corundum-type Ti2O3 (R-3c) by AM05 -> isotropic shear modulus 90.3 GPa, E (polycrystalline average) 239 GPa, isotropic Poisson's ratio 0.325, elastic modulus C11 349 GPa, elastic modulus C12 174 GPa, elastic modulus C13 168 GPa; vs experimental value: shear modulus 94.5 GPa, Poisson's ratio 0.302 (α-Al2O3 type, 296 K, Hill average of single-crystal constants, ultrasonic pulse)
K3SmAs2S8 (C2/c) by HSE -> ΔHf -1.03 eV/atom
Zr2InC MAX phase (P6_3/mmc) by vdW-DF2 -> elastic modulus C33 187 GPa, elastic modulus C44 60.7 GPa, elastic modulus C66 81.3 GPa
cubic scandium sesquioxide (Ia-3) by r²SCAN (remark: of the electrons alone, at long wavelengths) -> refractive index n 2.06, optical birefringence 0.000; vs experimental value: refractive index 1.994 (at 589 nm)
perovskite gadolinium manganite by PBE+D3 -> ΔHf -2.68 eV/atom
CdI2-type TiCl2 (P-3m1) by r2SCAN+U+rVV10 (remark: it relaxed far from the starting structure) -> ΔHf -1.88 eV/atom; vs experimental value: formation enthalpy -515.5 kJ/mol (298.15 K)
haydeeite (Cu3Mg(OH)6Cl2) by revPBE -> ΔHf -0.93 eV/atom
kesterite copper zinc tin sulphide, on the r2SCAN structure by DD-r2SCANH with spin-orbit coupling -> computed band-gap energy 1.18 eV
KZn4(BO3)3 (P2/c) by rev-vdW-DF2 -> mean atomic volume 12.7 Å3/atom; vs experimental value: volume 12.70 Å³/atom (diffraction)
sulvanite Cu3VS4 by GGA-PBE (remark: the highest of several) -> Γ-point LO phonon wavenumber 443 cm⁻¹
half-Heusler yttrium platinum antimonide by LDA -> a-axis lattice constant 6.480 Å; vs experimental value: a = 6.538 Å (MgAgAs type)
YBCO (Ba2YCu3O7) by HSEsol -> elastic modulus C33 172 GPa, elastic modulus C44 60.1 GPa, elastic modulus C66 103 GPa
auric chloride (AuCl3) (P2_1/c) by r2SCAN+rVV10, corrected for spin-orbit coupling -> computed Eg (direct) 1.48 eV
PbCl2-type tin dichloride by HSE06+D3 -> ΔHf -1.15 eV/atom; vs experimental value: formation enthalpy -331 kJ/mol (orthorhombic)
ottemannite ditin trisulfide by HSE -> computed Eg (direct) 1.71 eV
antifluorite rubidium(I) oxide by r²SCAN -> cohesion energy 2.50 eV/atom; vs experimental value: cohesive energy 2.57 eV per atom
chalcopyrite copper aluminum selenide by optB88-vdW -> ΔHf -0.68 eV/atom
fluorite-type LaH2 (Fm-3m) by GGA-PBE -> a-axis lattice constant 5.661 Å; vs experimental value: a = 5.66 Å (fcc, approximate value, X-ray diffraction)
brannerite-type MgV2O6 (C2/m) by GGA-PBEsol -> mean atomic volume 11.0 Å3/atom; vs experimental value: volume 11.28 Å³/atom (diffraction)
Mn2ZnAs2 (P-3m1) by r2SCANh -> computed band-gap energy 1.21 eV
iridium(IV) selenide (IrSe2) (Pnma) by revPBE -> a-axis lattice constant 21.372 Å, b lattice parameter 3.816 Å, lattice constant c 6.048 Å; vs experimental value: a = 20.94, b = 3.74, c = 5.93 Å (diffraction, on the paper's own axes)
osmium(IV) oxide (OsO2) (P4_2/mnm) by vdW-DF3-opt2 -> magnetic moment per atom 0.00 μ_B/atom
Cr2N (P-31m) by LAK -> ΔHf -0.29 eV/atom; vs experimental value: formation enthalpy -125.5 kJ/mol, or -0.4336 eV/atom (hexagonal, 298 K)
ErSi2 (P6/mmm) by BLYP -> ΔHf -0.27 eV/atom
D024 HfPd3 (P63/mmc) by r²SCAN -> a-axis lattice constant 5.625 Å, lattice constant c 9.232 Å; vs experimental value: a = 5.595, c = 9.192 Å (DO24)
α-quartz-type GaAsO4 (P3121) by revTPSS, Reuss's bound, as under hydrostatic pressure -> bulk elastic modulus 28 GPa
Ru2MnGe (Fm-3m) by r2SCANh -> a-axis lattice constant 5.967 Å; vs experimental value: a = 5.985 Å (L21, 298 K)
Cd4As2I3 (Pa-3) by BLYP -> mean atomic volume 35.7 Å3/atom; vs experimental value: volume 30.46 Å³/atom (diffraction)
chalcopyrite silver aluminum ditelluride by r2SCAN0 -> computed band-gap energy 3.10 eV; vs experimental value: band gap 2.27 eV (chalcopyrite, direct)
CsCdAuS2 (Cmme) by B3LYP -> a-axis lattice constant 6.998 Å, b lattice parameter 14.397 Å, lattice constant c 6.357 Å; vs experimental value: a = 6.583, b = 14.055, c = 6.037 Å (diffraction, on the paper's own axes)
bismuthyl iodate (BiO(IO3)) (Pca2_1), on the r2SCAN+rVV10 structure by G₀W₀@HSE06 -> computed band-gap energy 4.23 eV; vs experimental value: optical gap 3.17 eV (powder, indirect, hydrothermal 72 h, 52 nm crystallites, diffuse reflectance Tauc plot)
selenium(IV) chloride (SeCl4) (C2/c) by GGA-PBE (remark: it relaxed far from the starting structure) -> ΔHf -0.39 eV/atom; vs experimental value: formation enthalpy -183.3 kJ/mol, or -0.38 eV/atom (298 K)